DFT (LDA) gives m-ZrO2 (010) (10.5 Å thick) a calculated Eg (direct) of 2.107 eV. When bulk ZrO2 (monoclinic, P21/c) is measured, the smallest direct gap is 5.3 eV (electron energy loss spectroscopy).
LAK predicts that the (001) surface of KSbS2 (space group C2/c) (11.7 Å film) has a calculated Eg (direct) of 1.729 eV. As measured, bulk KSbS2 (C2/c) has a band gap of 1.67 eV (polycrystal, 300 K, database entry flagged as not calculated).
HSE06@PBE predicts that Li2PbGeS4 (100) (space group I-42m) (16.2 Å thick) has a calculated Eg (direct) of 2.878 eV.
DFT-HSE06 predicts that the (110) surface of chalcopyrite ZnSnAs2 (space group I-42d) (8.3 Å film) has a calculated Eg (direct) of 1.438 eV. In experiments on bulk ZnSnAs2 (I-42d), the band gap is 0.73 eV.
HSE06@PBE predicts that the (010) surface of ZrGeO4 (space group Cmmm) (10.0 Å film) has a calculated Eg (direct) of 2.654 eV.
HSE06@PBE gives Sb2SeTe2 (space group R3m) a calculated Eg (direct) of 0.249 eV. Experiment gives Sb2SeTe2 (alloy, R-3m) a band gap of 0.38 eV (4.2 K, infrared transmission).
PBE0@PBE predicts that a sheet of BiSb3Se2Te4 (space group Cm) (N = 2 layers) has a calculated Eg (direct) of 1.143 eV.
r²SCAN+D4 predicts that a sheet of BiSbSe2Te (space group R3m) (layer number N = 1) has a calculated Eg (direct) of 1.388 eV. Experimentally, bulk BiSbSe2Te (tetradymite solid solution, R-3m) has a band gap of 0.3 eV (77 K, scanning tunneling spectroscopy).
DFT-HSE06 gives the (001) surface of open-framework Si (Si24) (space group Cmcm) (6.3 Å film, hydrogen-capped) a calculated Eg (direct) of 1.365 eV. When bulk Si (Cmcm) is measured, the smallest direct gap is 1.51 eV (single crystal, optical absorption).
DFT (LDA) predicts that Bi2Te3 (space group R-3m) has a calculated Eg (direct) of 0.233 eV. As measured, it has a smallest direct gap of 0.18 eV.
DFT-HSE06 gives a sheet of PtS2 (space group P-3m1) (N = 2 layers) a calculated Eg (direct) of 1.877 eV.
DFT-PBE gives 2H-SiC a calculated Eg (direct) of 3.968 eV. Experimentally, SiC (3C, F-43m) has a smallest direct gap of 6.0 eV (298 K).
r²SCAN+rVV10 predicts that a sheet of ordered GaTe0.5Se0.5 (space group R3m) (N = 3 layers) has a calculated Eg (direct) of 0.951 eV. In experiments on GaTe0.5Se0.5 (alloy, monoclinic, C2/m), the band gap is 1.8 eV (nanostructure, photoluminescence).
vdW-DF-cx predicts that the (001) surface of beta-TaNO (space group P21/c) (5.1 Å film) has a calculated Eg (direct) of 1.897 eV. In the lab, bulk TaNO (P21/c) shows a smallest direct gap of 2.67 eV (powder, optical).
PBE0@PBE gives a sheet of Hf3S4Se2 (space group Cm) (layer number N = 1) a calculated Eg (direct) of 2.550 eV.
DFT-PBE gives CuPt-ordered Ga0.5Al0.5As (11-20) (4.0 Å thick) a calculated Eg (direct) of 1.907 eV.